r2SCAN+rVV10 run on ZrTi2N3 [No. 71], -3% (001) biaxial strain, out-of-plane dimension fixed finished: density of states within about 0.2 eV of the Fermi level = 0.385 states/eV per atom
DFT-LDA run on Ag2InSn [No. 156], +1.6% biaxial strain parallel to (0001) (remark: doubtful) finished: density of states within about 0.2 eV of the Fermi level = 0.375 states/eV per atom
revTPSS run on PdNi6Al [P4/mmm] finished: magnetic moment = 0.31 μB/atom
DFT (PBE) run on Mg2LaTe3F [P-6m2] finished: volume = 26.4 Å³/atom
GW (G0W0 from PBE) run on YSc4InN6 [No. 12] finished: calculated smallest direct gap = 2.417 eV
r2SCAN meta-GGA run on InAlO3 [No. 74] finished: hole mass (harmonic mean over directions) = 1.516 m_e
r2SCAN meta-GGA run on CSn2N4 [Pm] finished: calculated smallest direct gap = 0.406 eV
DFT (PBEsol) run on vacancy-ordered double perovskite cesium hexabromoplatinate finished: lowest optical phonon at the zone centre (negative if imaginary) = 40.97 cm⁻¹, birefringence (extraordinary less ordinary index) = 0.000
DFT-LDA run on CdI2-type cobalt(II) bromide finished: magnetic moment = 1.00 μB/atom
r2SCAN meta-GGA run on LiC [Immm] finished: calculated smallest direct gap = 3.844 eV
DFT (PBEsol) run on silicon diselenide (SiSe2) [No. 152], -0.5% biaxial strain parallel to (0001) finished: volume = 24.4 Å³/atom [experiment: unstrained SiSe2 (Ibam): volume 28.28 Å³/atom (diffraction)]
DFT-LDA run on In2GaP3 [No. 44], uniaxially strained by -2.4% along [001] finished: energy relative to the unstrained cell = 2.962 meV/atom, uniaxial stress, positive in tension = -1.659 GPa
rSCAN run on cubic perovskite SrNbO3 [Pm-3m] finished: density of states within about 0.2 eV of the Fermi level = 0.248 states/eV per atom
DFT (PBE) run on cubic perovskite cesium cadmium fluoride [No. 221] finished: electron effective mass = 0.42 m_e
DFT (PBEsol) run on tin monoxide (SnO), ultrathin sheet, εxx = +3%, other strain components zero, x ∥ shortest lattice vector finished: ionization potential = 5.43 eV
MACE-MPA-0 (machine-learned potential) run on PbTiO3 [R3m] finished: volume = 13.0 Å³/atom [experiment: PbTiO3 (P4mm): volume 12.67 Å³/atom (158 K, diffraction)]
GW (G0W0 from PBEsol) run on disilicon dinitride oxide (Si2N2O) [No. 36], -1.2% biaxial strain parallel to (001) finished: calculated band gap = 7.28 eV
r2SCAN meta-GGA run on WMo3N4 [No. 186], +1% biaxial strain parallel to (0001) finished: volume = 10.2 Å³/atom
MACE-MPA-0 (machine-learned potential) run on NiCu9Al2 [No. 164], P = 2.5 GPa finished: volume = 12.0 Å³/atom
DFT (PBEsol) run on dhcp aluminum [No. 194] finished: lattice constant a = 2.837 Å, lattice constant c = 9.325 Å, density = 2.758 g/cm³, mean distance to the nearest neighbour = 2.837 Å, shortest distance from Al to its first shell of neighbours = 2.837 Å, longest distance from Al to its first shell of neighbours = 2.849 Å [experiment: Al (Fm-3m): density 2.699 g/cm³ (nominal density)]
DFT (PBEsol) run on Co3NiSi8 [No. 139], +0.75% biaxial strain parallel to (001) finished: strain normal to the (001) plane = -0.885 %
rSCAN run on LaLuAl2O6 [R32], -1.2% biaxial strain in the (0001) plane finished: calculated smallest direct gap = 5.426 eV
non-SCC DFTB (tight binding) run on orthorhombic tridymite (silica) [No. 20], +2% biaxial strain parallel to (100) finished: energy relative to the unstrained cell = 3.414 meV/atom, mean in-plane stress, positive in tension = 1.907 GPa
RPBE run on HfMnZn [No. 40] (remark: doubtful) finished: volume = 16.5 Å³/atom